Computed values

Calculations on TiAl3-type Pd₃In with DFT-r2SCAN yield a N(E) within ~0.4 eV of E_F of 0.483 states/eV per atom.
With DFT-HSE06, we obtain for a (1 0 0)-oriented surface of β-RbCrCl₃ (No. 12) (6.0 Å thick film) (remark: not the ground state) an E_vac − E_VBM of 5.05 eV.
Calculations on Rb2LiRhH6 (P-3m1) with DFT-HSE06 yield a calculated widest DOS gap near the Fermi level E_F of 4.702 eV and a calculated highest occupied to lowest unoccupied eigenvalue gap of 4.702 eV.
Calculations on a (0 1 0)-oriented surface of Ti₆MoCo₅ (No. 65) (6.3 Å thick film) with DFT-HSE06 yield a workfunction of 4.35 eV.
With DFT-PBEsol, we obtain for Pt₂Mg₃ (No. 12) a calculated band gap of 0.00 eV.
With DFT (LDA), we obtain for Ir substituting for Al in chalcopyrite silver thioaluminate (substituted fraction x = 1/8) a total spin moment per cell of 2.001 μB and a maximum spin magnetic moment on a single atom of 0.899 μB.
Calculations on CrGa2S4 (P-3m1) with DFT (LDA) (remark: doubtful) yield a MAE (positive for easy axis) of -0.042 meV atom⁻¹, a magnetocrystalline anisotropy constant K (K > 0 for an easy axis) of -0.364 MJ/m³ and an orbital magnetic moment of the most magnetic element of -0.011 μB.
Calculations on a neutral Sc vacancy in Sr₃Sc₂Cu₂O₅Se₂ (No. 139) (28-atom supercell) with TM (remark: doubtful: the moment doesn't fit the electron count, so bands are partly filled on this k-mesh) yield a total spin moment per cell of 0.835 μB and a maximum spin magnetic moment on a single atom of 0.314 μB.
Calculations on Cu₄As₄ClF₁₉ (No. 1) with r2SCAN+D3(BJ) (remark: not the ground state) yield a calculated widest DOS gap near the Fermi level E_F of 2.298 eV and a calculated highest occupied to lowest unoccupied eigenvalue gap of 1.323 eV.
With DFT-r2SCAN, we obtain for HfTa₂MoC₃ (No. 160) a N(E) within ~0.2 eV of E_F of 0.170 states/eV per atom.
Calculations on a (0 0 1)-oriented surface of Gd₂ZrO₅ (No. 63) (5.4 Å thick film) with rigid-ion Morse (force field) yield a γ_surf of 1.10 J/m^2.
Calculations on a sheet of In2SeS (Imm2) (1 layer) with HISS yield a calculated band gap of 2.93 eV.
With HISS, we obtain for CaPdGa₂Si (No. 5) a volume of 18.2 Å³/atom.
Calculations on a (1 0 0)-oriented surface of Cd₅Se₄Te (No. 82) (4.9 Å thick film) with DFT-HSE06 yield a calculated minimum direct band gap of 2.522 eV. As measured, CdSe0.8Te0.2 (alloy, P63mc) has a band gap of 1.56 eV (film, optical absorption).
With r2SCAN+rVV10, we obtain for MgAg₂GeS₄ (No. 82) a ΔE_f of -0.70 eV atom⁻¹.
With DFT-r2SCAN, we obtain for Bi substituting for Nb in TaNbMo₂S₈ (No. 25) (substituted fraction x = 1/4) (remark: doubtful: it includes the strain energy of another functional's geometry) a substitution energy of 4.79 eV.
Calculations on a (1 0 1)-oriented surface of Sc₃Ir₂Ni (No. 123) (6.0 Å thick film) with vdW-DF-cx yield a calculated band gap of 0.00 eV.
Calculations on Cl substituting for O (4-fold site) in CaSc₂MoO₆ (No. 146) (substituted fraction x = 1/24) with DFT-r2SCAN yield a total spin moment per cell of 9 μB and a maximum spin magnetic moment on a single atom of 1.822 μB.
With DFT-r2SCAN, we obtain for HfTiSi₂ (No. 5) a N(E) within ~0.4 eV of E_F of 0.367 states/eV per atom, a shear modulus (VRH average) of 98.14 GPa, a Hill Young's modulus E_H of 243.3 GPa, a ΔH_mix relative to TiSi (Cmcm) and HfSi (Cmcm) of 24.06 meV atom⁻¹, a ν_VRH of 0.239 and a speed of sound (longitudinal, polycrystalline) of 6.232 km s⁻¹.
Calculations on a neutral Au-on-Sn antisite in Au2CuSnTe4 (I-42m) (32-atom cell) with DFT-PBEsol yield an average outward breathing displacement of the defect's nearest neighbours of -0.144 angstrom and a largest atomic shift in the host crystal of 0.154 angstrom.
Calculations on L21 TaCo₂Al with AM05 yield a N(E) within ~0.4 eV of E_F of 0.648 states/eV per atom and a maximum spin magnetic moment on a single atom of 0.887 μB. When it is measured, the ordered moment is 0.75 μB (for Co).
Calculations on a neutral O interstitial in Hf4SeS (P-6m2) (24-atom cell, from the pure elements) with DFT-HSE06 (remark: doubtful: it includes the strain energy of another functional's geometry) yield a defect formation energy of -4.85 eV.
With r2SCAN+D3(BJ), we obtain for an isolated sheet of Sb₃Se₄ (No. 12) (2-layer-thick film) (remark: doubtful: the cells may differ in a second way, such as a distortion that only some of them made, so their differences needn't come from the stated change) a nearest-neighbor distance averaged over all atoms of 2.751 angstrom.
Calculations on a slab cut parallel to the (11-20) plane of TaWC₂ (approximately 7 Å thick, with Mo on the outermost Ta sites) with DFT-r2SCAN yield a workfunction of 4.53 eV.